Formula  Space group  Case  observed  Theory  Remark  Result
Ga4SbP3  P-43m, no. 215  -  -  revPBE+D3  -  volume 22.9 Å³/atom
L12 NbRh3  -  -  -  PBE  doubtful: it includes the strain energy of another functional's geometry  formation energy -0.52 eV/atom
Hf2TiS6  C2/m, no. 12  +2% biaxial strain in the (001) plane  -  LDA  -  volume 20.2 Å³/atom
In3GaO6  R3, no. 146  +2% biaxial strain in the (0001) plane  -  HSE06@PBE  -  theoretical band gap 2.65 eV
scandium orthotantalate (ScTaO4)  Cmc21, no. 36  +3% biaxial strain in the (001) plane  -  PBEsol  -  volume 13.2 Å³/atom
Au7Ag3Sn2Bi3  P3m1, no. 156  at 3 GPa  -  LDA (VWN)  -  density of states within about 0.4 eV of the Fermi level 0.350 states/eV per atom
CsPbI2Br  Pmmm, no. 47  started as Pmmm  -  PBEsol  -  lattice constant a 4.543 Å; lattice constant b 5.825 Å; lattice constant c 8.298 Å; density 5.096 g/cm³; mean distance to the nearest neighbour 3.280 Å; shortest distance from Pb to another atom 2.913 Å
Sn4SSe3  Pm  +1% uniaxial strain along [001]  unstrained Sn4SSe3 (alloy, Pnma): band gap 0.94 eV (300 K)  HSEsol  -  theoretical band gap 1.06 eV
TaVO5  Pm, no. 6  at 9 GPa  -  PBE  doubtful  mean electron effective mass 1.36 m_e
rutile germanium oxide  P42/mnm, no. 136  +1.5% biaxial strain in the (001) plane  -  PBE  -  strain normal to the (001) plane -0.848 %
LiRhPtBi  F-43m, no. 216  -  -  PBEsol  -  volume 16.3 Å³/atom
Sr2SnFeO6  Fm-3m, no. 225  -  -  LAK  -  formation energy -2.40 eV/atom
Cs3ZnCl5  I4/mcm, no. 140  +3% uniaxial strain along [110]  -  PBE  doubtful  hole mass (harmonic mean over directions) 2.275 m_e
LiTlF4  R-3m, no. 166  -  -  PBE  -  bulk modulus 58 GPa
Ba2LaTaO6  R-3, no. 148  +3% biaxial strain in the (0001) plane  -  PBE  -  lattice constant a 6.372 Å; lattice constant c 14.53 Å; density 6.733 g/cm³; mean distance to the nearest neighbour 2.231 Å; shortest distance from Ta to its first shell of neighbours 2.034 Å; longest distance from Ta to its first shell of neighbours 2.034 Å
matlockite-type BaFBr  -  -  a = 4.508, c = 7.441 Å (PbFCl type, single crystal, X-ray diffraction), density 4.96 g/cm³ (291 K)  PBEsol  -  lattice constant a 4.455 Å; lattice constant c 7.381 Å; density 5.355 g/cm³; mean distance to the nearest neighbour 2.882 Å; shortest distance from F to its first shell of neighbours 2.641 Å; longest distance from F to its first shell of neighbours 2.641 Å
hexagonal-diamond Ge  P63/mmc  started as lonsdaleite  Ge (Fd-3m): Poisson's ratio 0.207 (isotropic average of measured elastic constants), transverse speed of sound 3.26 km/s; Ge (cubic, Fd-3m): longitudinal speed of sound 5.295 km/s (0 K); Ge (diamond, Fd-3m): Knoop hardness 800 kgf/mm² (298 K)  MACE-MPA-0 (machine-learned potential)  -  elastic constant C44 41.48 GPa; energy relative to the P63/mmc structure -2.98 meV/atom; Poisson's ratio (Hill average) 0.246; Vickers hardness (empirical estimate) 7.097 GPa; longitudinal speed of sound in a polycrystal 5.222 km/s; transverse speed of sound in a polycrystal 3.031 km/s
In2B3N4P  Imm2, no. 44  -  -  r²SCAN  -  theoretical band gap 0.00 eV
MgZn2S3  P3m1  -  -  r²SCAN  -  shear modulus (Hill average) 28.90 GPa; Young's modulus (Hill average) 76.36 GPa; elastic constant C11 118.7 GPa; elastic constant C12 50.61 GPa; elastic constant C13 42.80 GPa
TiO2(B)  C2/m  +2.4% biaxial strain in the (010) plane, other dimensions held  unstrained TiO2 (anatase, I41/amd): electron mass 1 m_e (approximate)  PBEsol  -  mean electron effective mass 1.94 m_e
CoPt2NiSi2  R3m, no. 160  -  -  WC  -  theoretical band gap 0.00 eV
SrPbTi2O6  Pmm2, no. 25  on the lattice of SrPbZr2O6  -  PBE  -  mean distance to the nearest neighbour 2.053 Å; mean distance from the Ti site to its 6 nearest neighbours 2.119 Å
WNbAlC  P-3m1  -  -  PET-OMat-S (machine-learned potential)  -  volume 14.2 Å³/atom
wurtzite gallium(III) nitride  P63mc, no. 186  -  volume 11.52 Å³/atom (diffraction)  PET-MAD-S 1.6 (machine-learned potential)  -  volume 11.4 Å³/atom